Computed values

| crystal | space group | system | functional | remark | result | experiment |
|---|---|---|---|---|---|---|
| monoclinic Cs2Rb4OTe2 | #12 | - | SevenNet-l3i5 (machine-learned potential) | - | cell volume per atom 40.3 A^3/atom | - |
| rhombohedral Ba2IrCu | #160 | - | SOGGA11 | - | cell volume per atom 39.8 A^3/atom | - |
| Ba2Al | I4/mmm | - | PET-MAD-S 1.6 (machine-learned potential) | - | formation energy per atom -0.13 eV per atom | - |
| orthorhombic Sc2ZrN | #71 | - | rev-vdW-DF2 | - | formation energy per atom -1.01 eV per atom | - |
| ScInN2 | P-4m2 | +1.5% uniaxial strain along [001], other dimensions held | sX-LDA | - | calculated Eg (direct) 2.365 eV | - |
| hexagonal Zr2CuZn6 | #191 | - | DFT (PBEsol) | without LO-TO splitting | ω_max(Γ) 258 cm⁻¹ | - |
| tetragonal Ag2CdSiSe4 | #121 | uniaxial [001] strain of -1% | r2SCAN meta-GGA | - | ΔE vs. the undeformed cell 0.240 meV/atom; uniaxial tensile stress (negative in compression) -0.302 GPa | - |
| rhombohedral Ga2In2AlN5 | #166 | fixed Sc2In2AlN5 cell | HSE06 hybrid DFT | - | min. optical phonon freq. at Γ (imag. as negative) -106.0 cm⁻¹ | - |
| monoclinic ScNbSe4 | #12 | - | r2SCAN meta-GGA | - | cell volume per atom 28.2 A^3/atom | - |
| trigonal Sn3Ge8Pb | #156 | - | MACE-MPA-0 (machine-learned potential) | - | cell volume per atom 27.6 A^3/atom | - |
| TiRhP | P-62m | - | revTPSS | - | formation energy per atom -1.17 eV per atom | - |
| hexagonal Na2AgAuSe2 | #187 | fixed Na2AgAuTe2 cell | r2SCAN meta-GGA | without LO-TO splitting | ω_max(Γ) 151 cm⁻¹ | - |
| CsMg4PAs2 | P4/mmm | at 3 GPa | DFT (PBEsol) | doubtful | static dielectric constant ε0 12.4 | - |
| HgHfI6 | R-3 | - | DFT-LDA | - | cell volume per atom 34.2 A^3/atom | - |
| tetragonal SrAu2Sn2 | #139 | - | MACE-MPA-0 (machine-learned potential) | - | G_Hill 13.75 GPa; aggregate Young's modulus Y (VRH) 38.07 GPa; elastic constant C11 66.86 GPa; elastic constant C12 44.50 GPa; elastic constant C13 50.11 GPa; elastic constant C33 73.03 GPa | - |
| tetragonal LiAgGa2S4 | #121 | (001) biaxial strain, ε = -1.2% | SevenNet-l3i5 (machine-learned potential) | - | ΔE vs. the undeformed cell 1.405 meV/atom; half-trace of the in-plane stress tensor (compression negative) -0.892 GPa | - |
| Ba2LaRuO6 | R-3 | - | HSE06 hybrid DFT | not the ground state | min. optical phonon freq. at Γ (imag. as negative) 35.13 cm⁻¹ | - |
| Si2C3 | I-4m2 | at 2.5 GPa | DFT (PBEsol) | - | min. optical phonon freq. at Γ (imag. as negative) 226.0 cm⁻¹; isotropic average of the lattice thermal conductivity tensor at room temperature 84.99 W/(m K); lattice thermal conductivity perpendicular to the c axis at room temperature 91.90 W/(m K); isotopically pure lattice thermal conductivity κ_pure at room temperature, averaged over x, y and z 90.48 W/(m K) | - |
| rock salt AlN | - | uniaxial [111] strain of -1.6% | MEAM (force field) | - | ΔE vs. the undeformed cell 4.280 meV/atom; uniaxial tensile stress (negative in compression) -10.07 GPa | - |
| zinc blende InN | - | (001) biaxial strain, ε = -0.8% | AM05 | without LO-TO splitting | ω_max(Γ) 446 cm⁻¹ | InN (F-43m): highest zone-centre phonon 457 cm⁻¹ (film, Raman scattering) |
| kesterite Cu2ZnGeSe4 | - | - | BEEF-vdW | - | cell volume per atom 23.2 A^3/atom | Cu2ZnGeSe4 (I-42m): volume 21.73 Å³/atom (diffraction) |
| tetragonal SrPdAuSi2 | #119 | uniaxial [110] strain of +2.4% | HSE06 hybrid DFT | without LO-TO splitting | ω_max(Γ) 339 cm⁻¹ | - |
| rhombohedral Na2YAgBr6 | #146 | - | HSE06 hybrid DFT | - | bulk elastic modulus 12 GPa | - |
| trigonal BaSi2 | P-3m1 | -1.2% uniaxial strain along [0001] | PET-OMat-S (machine-learned potential) | without LO-TO splitting | ω_max(Γ) 382 cm⁻¹ | BaSi2 (orthorhombic, Pnma): highest zone-centre phonon 486 cm⁻¹ (film, Raman microscopy) |
| tetragonal Y2Sc2Si2N | #139 | - | r2SCAN meta-GGA | - | calculated bandgap 0.00 eV | - |
| monoclinic Li3AlGa2O6 | #12 | - | r2SCAN meta-GGA | - | cell volume per atom 8.5 A^3/atom | - |
| rhombohedral CdTl4P4S | #160 | under 1 GPa | DFT (PBEsol) | - | min. optical phonon freq. at Γ (imag. as negative) 24.50 cm⁻¹ | - |
| monoclinic CuIrS2 | #11 | - | LDA+U | doubtful | hole conductivity effective mass (directional harmonic mean) 0.783 m_0 | - |
| tetragonal Cs2HfBrI5 | #107 | - | rev-vdW-DF2 | doubtful: it includes the strain energy of another functional's geometry | formation energy per atom -1.66 eV per atom | - |
| fcc Ag | - | (110) plane strained biaxially by +1.5%, remaining dimensions unchanged | DFT-LDA | - | DOS within ~0.2 eV of EF 0.261 states/eV per atom; average electron speed at the Fermi level 14.24 10⁵ m/s; direction-averaged Drude plasma frequency 9.246 eV; mean ρ0 × λ over crystal directions 8.318 10⁻¹⁶ Ω m²; ΔE vs. the undeformed cell 6.490 meV/atom; half-trace of the in-plane stress tensor (compression negative) 4.215 GPa | unstrained Ag (Fm-3m): plasma energy 9.1 eV (300 K, infrared Drude fit) |
| orthorhombic SnGe4Si | #44 | under 3 GPa | HSE06 hybrid DFT | - | lattice parameter a 4.035 Å; lattice constant b 4.046 Å; c lattice constant 17.16 Å; density 5.184 g/cm³; mean NN distance 2.448 Å; shortest bond length from Sn to its first coordination sphere 2.537 Å | - |
| rhombohedral CaCuF6 | #148 | - | SevenNet-l3i5 (machine-learned potential) | - | cell volume per atom 14.0 A^3/atom | - |